First-principles data

In experiments on Cd0.6Zn0.4Te (alloy, F-43m), the band gap is 1.84 eV (film, 4.5 K, exciton photoluminescence plus binding energy). According to LDA, monoclinic ordered Cd0.6Zn0.4Te (Cm) has a calculated Eg (direct) of 0.584 eV.
In experiments on BP (F-43m), the smallest direct gap is 4.25 eV (film, photo- and electroreflectance). At the LDA level, hexagonal boron phosphide (BP) (P63/mmc) (-1.5% biaxial strain in the (0001) plane) shows a calculated Eg (direct) of 0.720 eV.
According to PET-OMat-S (machine-learned potential), tetragonal Al3 Co4 Ti1 (P4/mmm) has a heat of formation of -0.6 eV per atom.
According to PBEsol, cubic O6 Sr2 Ta1 Zr1 (Fm-3m) has an atomic volume of 14 Å³ per atom.